Calculated properties

theta-TaN in P-6m2, #187, +1.2% biaxial strain in the (0001) plane by GGA-PBE → lowest optical phonon at the zone centre (negative if imaginary) 503.3 cm⁻¹
MgSnPAs in R3m by GGA-PBEsol (remark: doubtful) → density of states within about 0.2 eV of the Fermi level 0.138 states/eV per atom
tetragonal MoO2Se in P4/mmm, #123 by SCAN → density of states within about 0.2 eV of the Fermi level 0.153 states/eV per atom, mean Fermi velocity 4.786 10⁵ m/s
Sn2ZrPbO6 in P4/mmm by HSE06@PBE → theoretical smallest direct gap 2.476 eV
cubic ordered In0.75Ga0.25P in P-43m, #215, -1% biaxial strain in the (001) plane by HSE06@PBE → theoretical band gap 1.58 eV; vs experiment: In0.75Ga0.25P (P63mc): band gap 1.6 eV (nanostructure, 10 K, photoluminescence assigned to band-to-band emission)
orthorhombic Cr2SiO4 in Fddd, #70 by DFT-LDA → largest spin moment on one atom 3.454 μB
lonsdaleite Si by HSE → theoretical smallest direct gap 1.735 eV; vs experiment: Si (phase not stated): smallest direct gap 3.4 eV (4 K)
monoclinic ordered Ge1.5Si1.5N4 in C2, #5, -1.2% biaxial strain in the (010) plane by GGA-PBE → longest distance from Ge to its first shell of neighbours 1.874 Å, strain normal to the (010) plane 1.268 %
trigonal ordered Ga0.5Al0.5N in P3m1, #156 by GGA-PBE → hole mass (harmonic mean over directions) 0.721 m_e
hexagonal close-packed Sn by r²SCAN → volume 26.8 Å³/atom; vs experiment: Sn (I41/amd): volume 27.06 Å³/atom (298 K, diffraction)
PdCuAuIn in F-43m, at 5 GPa by PET-OMAD-S (machine-learned potential) → volume 15.2 Å³/atom
trigonal CuHgO2 in P3m1, #156 by GGA-PBEsol → density of states within about 0.2 eV of the Fermi level 0.786 states/eV per atom, mean Fermi velocity 1.933 10⁵ m/s
hexagonal Co2Si in P6_3/mmc, #194, at 4 GPa by GGA-PBEsol → lattice constant a 3.829 Å, lattice constant c 4.798 Å, density 7.956 g/cm³, mean distance to the nearest neighbour 2.274 Å, shortest distance from Co to its first shell of neighbours 2.211 Å, longest distance from Co to its first shell of neighbours 2.515 Å; vs experiment: Co2Si (orthorhombic, Pnma) at ambient pressure: density 7.43 g/cm³
monoclinic ScCu2AlO4 in C2/m, #12, +1% biaxial strain in the (001) plane by GGA-PBE → theoretical band gap 2.01 eV
CsH2AsO4 in P21 by MACE-MPA-0 (machine-learned potential) → bulk modulus 16 GPa
Pb2ZrNbO6 in P4/mmm, +1% uniaxial strain along [001] by PET-OMAD-S (machine-learned potential) → energy relative to the unstrained cell 1.144 meV/atom, uniaxial stress, positive in tension 2.626 GPa
fcc Cu by r²SCAN → bulk modulus 163 GPa; vs experiment: bulk modulus 140 GPa (cold-drawn)
monoclinic YScN2 in C2/m, #12, +2% biaxial strain in the (001) plane by PET-MAD-S 1.6+D3(BJ) (machine-learned potential) → energy relative to the unstrained cell 11.91 meV/atom, mean in-plane stress, positive in tension 7.078 GPa
tetragonal LaIrP in I4_1md, #109, -1.5% biaxial strain in the (110) plane by PET-OMAD-S (machine-learned potential) → energy relative to the unstrained cell 3.952 meV/atom, mean in-plane stress, positive in tension -2.083 GPa
trigonal CdAl2CGe in P3m1, #156 by GGA-PBE → density of states within about 0.2 eV of the Fermi level 0.299 states/eV per atom
LaAu2Si2 in I4/mmm, -1% biaxial strain in the (001) plane by GGA-PBEsol → volume 18.8 Å³/atom; vs experiment: unstrained LaAu2Si2 (I4/mmm): volume 19.15 Å³/atom (diffraction)
trigonal Li2F in P-3m1, #164, +1.6% uniaxial strain along [11-20] by GGA-PBEsol → energy relative to the unstrained cell 0.343 meV/atom, uniaxial stress, positive in tension 1.056 GPa
rhombohedral ordered AlP0.5As0.5 in R3m, #160, +2% biaxial strain in the (0001) plane by GGA-PBE → theoretical smallest direct gap 1.781 eV
trigonal In3AlB2N6 in P31m, #157 by r²SCAN → mean electron effective mass 0.20 m_e